Computed values

* zirconium vanadate (ZrV₂O₇) (Pnnm, no. 58): r2SCAN meta-GGA cell volume per atom 18.6 Å³/atom
* wurtzite-derived zinc antimony nitride (Cmc2₁, no. 36): HSE06 hybrid DFT calculated VBM–CBM gap 1.61 eV; vs measured: Zn2SbN3 (alloy, P63mc): band gap = 1.55 eV (film, 4.25 K, near-band-edge photoluminescence)
* NaTaO₂ (P6₃/mmc, no. 194): r2SCAN meta-GGA effective hole mass m_h* along the direction of largest mass 0.99 m₀, splitting between the top two valence bands at the VBM 0.67 eV, minimum energy separation to the next conduction band for states near the CBM 0.20 eV, smallest energy separation to the next band among states near the valence band maximum 0.42 eV, heavier-carrier mean m* 1.34 m₀
* cubic pyrochlore yttrium pyrogermanate: r2SCAN meta-GGA ε_∞ (r2SCAN) 4.08
* Tl₃YF₆ (Fm3̄m, no. 225): HSE06 hybrid DFT calculated lowest direct bandgap 4.24 eV, density ρ 6.08 g/cm³, energy above the convex hull of competing phases 74 meV atom⁻¹
* BaPoI (P4/nmm, no. 129): r2SCAN+rVV10 calculated VBM–CBM gap 0.00 eV
* B33 HfPt (Cmcm): r2SCAN meta-GGA logarithmic average phonon frequency ω_log in r2SCAN 8.5 meV, λ_ep⟨(ħω)²⟩ with the r²SCAN functional 44 meV²
* K2Hf(BO3)2 (P21/m): r2SCAN meta-GGA cell volume per atom 13.8 Å³/atom
* Pb₂(CO₃)F₂ (C2, no. 5): HSE06 hybrid DFT calculated VBM–CBM gap 4.19 eV
* CaMg2Sb2 (P-3m1): r2SCAN meta-GGA calculated lowest direct bandgap 2.01 eV
* BaPdAl₃ (I4mm, no. 107): DFT (PBEsol) net spin moment 0.00 μB per atom
* zinc-blende cadmium selenide (F4̄3m, no. 216), start: r²SCAN: G0W0 from r2SCAN minimum direct G0W0 band gap (r2SCAN starting point) 1.72 eV, E_g,dir − E_g (G0W0 on r2SCAN) 0.00 eV; vs measured: band gap = 1.7 eV (zincblende, 300 K)
* Cu₃PSe₃S (Pmn2₁, no. 31): r2SCAN meta-GGA (remark: without LO-TO splitting) highest phonon wavenumber at q = 0 (without LO–TO splitting) 441 cm⁻¹
* NaMgHg₂ (Fm3̄m, no. 225): r2SCAN meta-GGA cell volume per atom 22.1 Å³/atom
* BeSnF₄ (P2₁/m, no. 11): r2SCAN, of the electrons alone, at long wavelengths refractive index n 1.588, birefringence Δn 0.052
* Cs₃GeI₃Br₂ (Amm2, no. 38), temperature: 400: PET-MAD, by heating in classical dynamics temperature of the first symmetry change of the time-averaged structure in molecular dynamics with a universal interatomic potential 262 K